{"compound": "scrutinyite-type tin dioxide", "system": "+2.4% [001] uniaxial strain", "method": "HSE06 hybrid DFT", "calculated Eg (direct) [eV]": 3.045, "median optical transition energy [eV]": 10.95, "elastic strain energy [meV/atom]": 4.976, "axial stress under uniaxial loading (tensile positive) [GPa]": 5.830, "measured": "SnO2 (Pbcn): band gap 3.74 eV (film, optical transmission)"}
{"compound": "Nb4CrCuB4", "space_group": "P4/m", "method": "PET-OMat-S (machine-learned potential)", "softest optical mode frequency at q = 0 (negative if unstable) [1/cm]": 156.8}
{"compound": "Mn2Hg2STe3", "space_group": "R3m", "method": "SevenNet-l3i5 (machine-learned potential)", "remark": "not the ground state", "softest optical mode frequency at q = 0 (negative if unstable) [1/cm]": 19.83}
{"compound": "Cd₇BeS₆Se₂", "space_group": "P3m1, #156", "system": "-1% isotropic strain within the (112̄0) plane", "method": "r2SCAN meta-GGA", "hole eff. mass (directional harmonic avg.) [m0]": 0.479, "elastic strain energy [meV/atom]": 1.416, "average in-plane stress (tensile positive) [GPa]": -0.797}
{"compound": "Ir₄B", "space_group": "R3̄m, #166", "method": "DFT (PBEsol)", "N(E) within ~0.2 eV of EF [states/eV per atom]": 0.900}
{"compound": "PdPt2SbTe", "space_group": "P21/m", "method": "rMS-RPBEl", "remark": "doubtful: the cells may differ in a second way, such as a distortion that only some of them made, so their differences needn't come from the stated change", "N(E) within ~0.2 eV of EF [states/eV per atom]": 0.413}
{"compound": "GePb₈C₃", "space_group": "P3m1, #156", "method": "LAK", "N(E) within ~0.4 eV of EF [states/eV per atom]": 0.395}
{"compound": "Sc₂Cu₂Al", "space_group": "Immm, #71", "method": "PET-OMat-S (machine-learned potential)", "polycrystalline shear modulus in the Voigt-Reuss-Hill approximation [GPa]": 32.25, "polycrystalline Young's modulus (Hill) [GPa]": 86.49, "ν (Hill average)": 0.341, "longitudinal sound velocity vl (polycrystalline) [km/s]": 5.336, "aggregate shear-wave velocity VS [km/s]": 2.623, "θD from elastic constants [K]": 339.1}
{"compound": "BaAg2GeSSe3", "space_group": "P1", "method": "DFT (PBEsol)", "volume [Å³/atom]": 25.2}
{"compound": "SrTe₃", "space_group": "P4̄2₁m, #113", "method": "HSE06 hybrid DFT", "bulk modulus [GPa]": 30}
{"compound": "GeH₂Cl₂", "space_group": "C2/m, #12", "method": "MS0", "calculated band gap [eV]": 3.09}
{"compound": "HfNiGa", "space_group": "P6̄2m, #189", "system": "(0001) biaxial strain, ε∥ = +3%, ε⊥ = 0", "method": "PET-OMat-S (machine-learned potential)", "elastic strain energy [meV/atom]": 24.83, "average in-plane stress (tensile positive) [GPa]": 7.915}
{"compound": "MgAu2Ga", "space_group": "Fm-3m", "method": "r2SCAN meta-GGA", "volume [Å³/atom]": 16.9, "measured": "MgAu2Ga (P63/mmc): volume 17.91 Å³/atom (297 K, diffraction)"}
{"compound": "SnB₂O₃F₂", "space_group": "P31m, #157", "method": "DFT (PBEsol)", "bulk modulus [GPa]": 65}
{"compound": "NiAs-type scandium monotelluride", "system": "shear strain of +2.25% between the [11̄00] and [112̄0] directions", "method": "SevenNet-0 (machine-learned potential)", "elastic strain energy [meV/atom]": 0.590, "τ [GPa]": 0.333}
{"compound": "Cs₂UO₄ (cesium uranate)", "space_group": "I4/mmm, #139", "system": "+0.75% isotropic strain within the (001) plane", "method": "r2SCAN meta-GGA", "elastic strain energy [meV/atom]": 1.088, "average in-plane stress (tensile positive) [GPa]": 1.096}
{"compound": "Pt₂Ni₃Ge₄", "space_group": "P3m1, #156", "method": "DFT (PBEsol)", "heat of formation [eV per atom]": -0.37}
{"compound": "C₂HI₅", "space_group": "Pnma, #62", "system": "P = 1.5 GPa", "method": "r2SCAN+D3(BJ)", "unit cell dimension a [Å]": 11.14, "b-axis lattice constant [Å]": 11.95, "unit cell dimension c [Å]": 6.873, "mass per unit volume [g/cm³]": 4.787, "⟨dNN⟩ [Å]": 1.814, "average first-shell bond length around the I site [Å]": 2.166}
{"compound": "Zr₂Ti₂Fe₂As₃", "space_group": "Amm2, #38", "method": "HSE06 hybrid DFT", "calculated band gap [eV]": 0.00}
{"compound": "InAlS₃", "space_group": "P6₃/mmc, #194", "system": "+2% isotropic strain within the (101̄0) plane", "method": "r2SCAN meta-GGA", "remark": "doubtful", "hole eff. mass (directional harmonic avg.) [m0]": 0.857}
{"compound": "Cd₄SSeTe₂", "space_group": "Fmm2, #42", "method": "DFT (PBEsol)", "mass per unit volume [g/cm³]": 5.613, "⟨dNN⟩ [Å]": 2.629}
{"compound": "hexagonal Sb₂Te", "system": "-3% [112̄0] uniaxial strain", "method": "r2SCAN+D3(BJ)", "average transverse strain [%]": 1.212}
{"compound": "ordered W₀.₅Mo₀.₅Ni", "space_group": "P4/mmm, #123", "system": "lattice fixed to that of WMoRu₂", "method": "rMS-RPBEl", "calculated band gap [eV]": 0.00}
{"compound": "Ga₅N₃PAs", "space_group": "Imm2, #44", "method": "PET-MAD-S 1.6 (machine-learned potential)", "θD from elastic constants [K]": 463.9}